compound; space group; theory; result; expt.
Mg2ZnO3; P-3m1; r2SCAN; "band gap pressure coefficient 41.9 meV/GPa; calculated band gap volume deformation potential -7.33 eV; calculated logarithmic volume derivative of the minimum direct bandgap -7.39 eV; incompressibility K 175 GPa"; -
In2BaP2; No. 11; r2SCAN+rVV10; "band gap pressure coefficient 38.3 meV/GPa; calculated band gap volume deformation potential -1.72 eV; calculated logarithmic volume derivative of the minimum direct bandgap -2.25 eV; incompressibility K 45.0 GPa"; -
ordered In1.5Ga0.5F3; No. 225; r2SCAN; "band gap pressure coefficient -99.1 meV/GPa; calculated band gap volume deformation potential 4.45 eV; calculated logarithmic volume derivative of the minimum direct bandgap 4.45 eV; incompressibility K 44.9 GPa"; -
alpha-V2Zn2O7; -; r2SCAN; "band gap pressure coefficient -53.1 meV/GPa; calculated band gap volume deformation potential 2.74 eV; calculated logarithmic volume derivative of the minimum direct bandgap 1.54 eV; incompressibility K 51.5 GPa"; bulk modulus = 58 GPa (powder, synchrotron XRD under pressure)
PtK2; No. 225; r2SCAN; "band gap pressure coefficient 111 meV/GPa; calculated band gap volume deformation potential -1.89 eV; calculated logarithmic volume derivative of the minimum direct bandgap -1.83 eV; incompressibility K 17.0 GPa"; -
Cs2Mg3SiAs4; C222; r2SCAN+rVV10; "band gap pressure coefficient 56.7 meV/GPa; calculated band gap volume deformation potential -1.54 eV; calculated logarithmic volume derivative of the minimum direct bandgap -1.79 eV; incompressibility K 27.1 GPa"; -
RbTaV2O8; Pnma; r2SCAN; "band gap pressure coefficient 28.6 meV/GPa; calculated band gap volume deformation potential -0.74 eV; calculated logarithmic volume derivative of the minimum direct bandgap -0.75 eV; incompressibility K 26.0 GPa"; -
KLa5V2O13; C2/m; r2SCAN; "band gap pressure coefficient -30.0 meV/GPa; calculated band gap volume deformation potential 2.96 eV; calculated logarithmic volume derivative of the minimum direct bandgap 2.96 eV; incompressibility K 98.6 GPa"; -
alpha-AgSbS2; No. 15; r2SCAN; "band gap pressure coefficient -88.2 meV/GPa; calculated band gap volume deformation potential 2.05 eV; calculated logarithmic volume derivative of the minimum direct bandgap 2.03 eV; incompressibility K 23.2 GPa"; -
IrMgBaO6; No. 149; r2SCAN; "band gap pressure coefficient 11.5 meV/GPa; calculated band gap volume deformation potential -0.78 eV; calculated logarithmic volume derivative of the minimum direct bandgap -0.38 eV; log-log slope of magnetic moment versus volume 0.09; incompressibility K 68.1 GPa"; -
FeBa12Si3S20; No. 6; r2SCAN+rVV10; "band gap pressure coefficient -8.9 meV/GPa; calculated band gap volume deformation potential 0.40 eV; calculated logarithmic volume derivative of the minimum direct bandgap 0.37 eV; log-log slope of magnetic moment versus volume 0.26; incompressibility K 45.5 GPa"; -
Ag2Ba2S3; No. 12; r2SCAN+rVV10; "band gap pressure coefficient 20.3 meV/GPa; calculated band gap volume deformation potential -1.07 eV; calculated logarithmic volume derivative of the minimum direct bandgap -1.40 eV; incompressibility K 52.8 GPa"; -
C16H18O3; No. 4; r2SCAN+rVV10; "band gap pressure coefficient -54.9 meV/GPa; calculated band gap volume deformation potential 0.79 eV; calculated logarithmic volume derivative of the minimum direct bandgap 0.76 eV; incompressibility K 14.4 GPa"; -
CdSbI; No. 11; r2SCAN+rVV10; "band gap pressure coefficient 531 meV/GPa; calculated band gap volume deformation potential -5.81 eV; calculated logarithmic volume derivative of the minimum direct bandgap -5.81 eV; incompressibility K 11.0 GPa"; -
Ba3Si6O9N4; No. 143; r2SCAN; "band gap pressure coefficient 67.2 meV/GPa; calculated band gap volume deformation potential -6.06 eV; calculated logarithmic volume derivative of the minimum direct bandgap -6.09 eV; incompressibility K 90.2 GPa"; -
SrB2O4; No. 60; r2SCAN; "band gap pressure coefficient 88.5 meV/GPa; calculated band gap volume deformation potential -5.43 eV; calculated logarithmic volume derivative of the minimum direct bandgap -5.42 eV; incompressibility K 61.4 GPa"; -